B11 ZrAg (P4/nmm) was studied in SCAN, where its density of states N(E) averaged over approximately EF ± 0.2 eV equals 0.522 states/eV per atom and its average vF equals 5.236 10⁵ m/s.
ordered Mg0.5Hg0.5S (P-4m2, no. 115) was studied in r2SCAN, where its calculated smallest direct gap equals 1.514 eV.
When unstrained LaPt2 (Fd-3m) is measured, the band gap is 0 eV (a metal, no gap). Within PBEsol, LaPt2 (Fd-3m, no. 227) (in the unit cell of YPt2) is found to have a calculated VBM–CBM gap of 0.0 eV.
CaMg3S4 (Pm-3m, no. 221) was studied in PET-MAD-S 1.6 (machine-learned potential), where its average volume per atom equals 19 A^3/atom.
Within PBE, Hf2CSn MAX phase is found to have a density of states N(E) averaged over approximately EF ± 0.2 eV of 0.371 states/eV per atom.
Within PET-OMAD-S (machine-learned potential), TiMoN (I-4m2) is found to have a stiffness matrix element C44 of 90.44 GPa, a Poisson's ratio (Voigt–Reuss–Hill average) of 0.294, a polycrystalline longitudinal sound velocity of 6.952 km s⁻¹, a transverse elastic wave velocity in the polycrystal of 3.757 km s⁻¹ and a Debye temperature ΘD from the average sound velocity of 550.3 K.
Within PBEsol, ScInN2 (P-4m2) (+0.5% biaxial strain in the (001) plane) is found to have a stiffness matrix element C13 of 121.8 GPa, a stiffness matrix element C33 of 158.8 GPa, a stiffness matrix element C44 of 61.66 GPa, a strain-induced change in total energy of 0.245 meV per atom, a half-trace of the in-plane stress tensor (compression negative) of 0.619 GPa and a Poisson's ratio (Voigt–Reuss–Hill average) of 0.356.
When SiO2 (amorphous) is measured, the longitudinal speed of sound is 5.95 km/s (isotropic glass). When SiO2 (amorphous, fused quartz) is measured, the transverse speed of sound is 3.767 km/s (ultrasonic). When SiO2 (amorphous, vitreous) is measured, the Poisson's ratio is 0.17 (298 K). β-cristobalite SiO2 (I-42d, no. 122) was studied in PBEsol, where its stiffness matrix element C13 equals 13.07 GPa, its stiffness matrix element C33 equals 82.30 GPa, its stiffness matrix element C44 equals 19.53 GPa, its Poisson's ratio (Voigt–Reuss–Hill average) equals 0.047, its polycrystalline longitudinal sound velocity equals 5.229 km s⁻¹ and its transverse elastic wave velocity in the polycrystal equals 3.606 km s⁻¹.
As measured, unstrained Cu2O (cuprite, Pn-3m) has a band gap of 2.1 eV. Within HSE03, cuprite Cu2O (uniaxial [001] strain of +0.5%) is found to have a calculated smallest direct gap of 1.820 eV.
Within r2SCAN, Al2Pt (I4/mmm) is found to have a density of states N(E) averaged over approximately EF ± 0.2 eV of 0.225 states/eV per atom and an average vF of 9.878 10⁵ m/s.
HfNbB2 (R-3m, no. 166) was studied in PBEsol, where its D_calc equals 9.523 g/cc, its avg. NN distance rNN equals 2.318 Å, its a-axis lattice constant equals 3.298 Å, its lattice parameter c equals 16.28 Å and its average nearest-neighbor distance at the 6-coordinate B site equals 2.338 Å.
Within HSE06@PBE, HgZn2SeTe2 (I-4m2, no. 119) is found to have a calculated smallest direct gap of 1.066 eV.